PET-OMAD-S (machine-learned potential) run on ScRhCuMg (F-43m, No. 216) finished: volume per atom = 16 A^3/atom
r²SCAN run on Ru2Pt (R32, No. 155) finished: volume per atom = 14 A^3/atom
r2SCAN+D3(BJ) run on ScSbSe3 (P21/m), +2% uniaxial strain along [100] finished: volume per atom = 26 A^3/atom
PET-OMAD-S (machine-learned potential) run on InGaPAs (P3m1, No. 156), +0.8% biaxial strain in the (10-10) plane finished: volume per atom = 24 A^3/atom
HSE06 run on In4As2NP (Cm, No. 8), +1% uniaxial strain along [001] finished: volume per atom = 24 A^3/atom
r2SCAN+SOC run on CuHg2TlTe4 (Cm, No. 8) finished: volume per atom = 33 A^3/atom
PBEsol run on Ti2HgI3Br (Cm, No. 8) finished: volume per atom = 31 A^3/atom
BLYP run on YZn5 (F-43m) finished: volume per atom = 19 A^3/atom [measured: YZn5 (P6/mmm): volume 17.00 Å³/atom (diffraction)]
HSE06 run on Al3Ga2PAs4 (Imm2, No. 44), at 0.5 GPa finished: volume per atom = 22 A^3/atom
r2SCAN+D3(BJ) run on InAl2S3 (C2/m) finished: volume per atom = 24 A^3/atom
HISS run on La2GaTe (P4/mmm) finished: volume per atom = 33 A^3/atom
PBEsol run on CuAu-type InMg finished: volume per atom = 23 A^3/atom [measured: volume 23.03 Å³/atom (diffraction)]
TM run on Pd4Ge (Cmmm) finished: volume per atom = 16 A^3/atom
r²SCAN run on Zn3MoO6 (R3), +2% biaxial strain in the (0001) plane finished: volume per atom = 11 A^3/atom
HSEsol run on Cu2HgPbS4 (I-42m) finished: volume per atom = 21 A^3/atom
PBEsol run on PdTe3Se2 (P2/m) finished: volume per atom = 26 A^3/atom